According to HSE06@PBE, ZrGeSi2O8 in No. 5 has a theoretical band gap of 6.43 eV. When unstrained Os (P63/mmc) is measured, the band gap is 0 eV (a metal, no gap). At the LDA level, Os in P63/mmc (+3% biaxial strain in the (11-20) plane) shows a theoretical band gap of 0.00 eV. At the GGA-PBE level, CrHfN in No. 65 shows a unit-cell edge length a of 6.457 Å, a unit cell dimension b of 7.708 Å, a lattice parameter c of 3.017 Å, a ρ of 10.82 g cm⁻³, a ⟨d_NN⟩ of 2.050 Å and a d_min(Hf–first shell) of 2.220 Å. According to PBE+U, ZrNiF6 in No. 225 has a bulk modulus B of 94 GPa.